{"compound": "F₈Mn₂Zr", "space_group": "I-4", "method": "r²SCAN+U and HSE06", "static εr": 12}
{"compound": "1:2 ordered perovskite NiO₉Sr₃Ta₂", "method": "r²SCAN+U and HSE06", "static εr": 37, "observed": "static permittivity 23 (perovskite, ceramic, at 7 GHz)"}
{"compound": "Sr2YCu2MnO7", "space_group": "Ima2", "method": "r²SCAN+U and PBEsol+U", "static εr": 18}
{"compound": "F₆RhSc", "space_group": "R-3", "method": "r²SCAN", "static εr": 6}
{"compound": "CaO₅Ti₂", "space_group": "Pbam", "method": "r²SCAN", "static εr": 28}
{"compound": "potassium chloropalladite", "space_group": "P4/mmm", "method": "r²SCAN and r²SCAN+rVV10", "static εr": 5}
{"compound": "Hf2ZrPt4Sb4", "space_group": "I-42m", "method": "r²SCAN", "static εr": 18}
{"compound": "Ag₂BaS₃SeSi", "space_group": "P1", "method": "r²SCAN", "static εr": 12}
{"compound": "Ca2Cr2O5", "space_group": "Ima2", "method": "r²SCAN+U and HSE06", "static εr": 14}
{"compound": "K2ZnGe2O6", "space_group": "C2221", "method": "r²SCAN", "static εr": 9}
{"compound": "BaMnO₈V₂", "space_group": "C2/m", "method": "r²SCAN+U and HSE06", "static εr": 12}
{"compound": "MnInAlS4", "space_group": "I-4", "method": "r²SCAN and HSE06", "static εr": 8}
{"compound": "Ag₂MgSe₄Sn", "space_group": "I-4", "method": "r²SCAN and r²SCAN+rVV10", "static εr": 10}
{"compound": "orthorhombic BiSbSe3", "space_group": "Pnma", "method": "r²SCAN and r²SCAN+rVV10", "static εr": 73}
{"compound": "germanium(II) sulfide", "space_group": "P2₁2₁2₁", "method": "r²SCAN", "static εr": 17, "observed": "GeS (Pnma): static permittivity 25.1 (along c)"}
{"compound": "C₆H₆CaCl₂N₂O", "space_group": "Pc", "method": "r²SCAN and r²SCAN+rVV10", "static εr": 4}
{"compound": "CuInS₂SeZr", "space_group": "Cmcm", "method": "r²SCAN", "static εr": 67}
{"compound": "F₅FeGa", "space_group": "Immm", "method": "r²SCAN+U and HSE06", "remark": "has imaginary modes", "static εr": 8}
{"compound": "sphalerite zinc telluride", "method": "r²SCAN and r²SCAN+rVV10", "static εr": 10, "observed": "static permittivity 10.4 (cubic, 300 K)"}
{"compound": "BaMg₂O₇Sn₂", "space_group": "I4/mmm", "method": "r²SCAN", "static εr": 15}
{"compound": "AgAsNa₂", "space_group": "Cmcm", "method": "r²SCAN", "static εr": 16}
{"compound": "As₄Fe", "space_group": "C222₁", "method": "r²SCAN", "static εr": 31}
{"compound": "α-dipotassium ditelluride", "method": "r²SCAN and r²SCAN+rVV10", "static εr": 6}
{"compound": "As₂Hg", "space_group": "P-3m1", "method": "r²SCAN and r²SCAN+rVV10", "static εr": 13}